DFT results

r2SCAN+rVV10 gives InGa3Sb4 (space group P-43m) an average linear thermal expansion coefficient at 300 K of 6.5 ppm/°C, a mean CLTE, 300 K to 1000 K of 6.9 ppm/°C, an α_L (full QHA, 300 K) of 6.7 ppm/°C, a thermodynamic Gruneisen parameter (300 K) of 0.77, a thermal pressure slope α_V·K_T at 300 K of 1.0 MPa/K and a relative volume increase due to zero-point motion of 0.31 % of volume.

r2SCAN gives eta-MgZn2 an average linear thermal expansion coefficient at 300 K of 21.0 ppm/°C, an α_L (full QHA, 300 K) of 24.0 ppm/°C, an electronic thermal expansion coefficient α_el of 0.1 ppm/°C, a thermodynamic Gruneisen parameter (300 K) of 1.87, a thermal pressure slope α_V·K_T at 300 K of 4.6 MPa/K and a relative volume increase due to zero-point motion of 0.74 % of volume.

r2SCAN gives palmierite-type Sr3(PO4)2 an average linear thermal expansion coefficient at 300 K of 15.7 ppm/°C, an α_L (full QHA, 300 K) of 18.0 ppm/°C, a thermodynamic Gruneisen parameter (300 K) of 1.91, a thermal pressure slope α_V·K_T at 300 K of 4.3 MPa/K, a relative volume increase due to zero-point motion of 0.81 % of volume and an average atomic volume at 300 K of 13.03 Å³/atom. Experiment gives it a volume of 12.76 Å³/atom (diffraction).

r2SCAN predicts that Lu3Ga5O12 (space group Ia-3d) has an average linear thermal expansion coefficient at 300 K of 7.3 ppm/°C, a mean CLTE, 300 K to 1000 K of 8.6 ppm/°C, an α_L (full QHA, 300 K) of 7.5 ppm/°C, a thermodynamic Gruneisen parameter (300 K) of 1.39, a thermal pressure slope α_V·K_T at 300 K of 3.9 MPa/K and a relative volume increase due to zero-point motion of 0.69 % of volume.

r2SCAN+U predicts that the strontium vanadium oxide SrV4O9 (space group P4/n) has an average linear thermal expansion coefficient at 300 K of 12.8 ppm/°C, an α_L (full QHA, 300 K) of 12.8 ppm/°C, a thermodynamic Gruneisen parameter (300 K) of 0.59, a thermal pressure slope α_V·K_T at 300 K of 1.3 MPa/K, a relative volume increase due to zero-point motion of 0.77 % of volume and an average atomic volume at 300 K of 13.48 Å³/atom. Measurements on it find a volume of 13.19 Å³/atom (diffraction).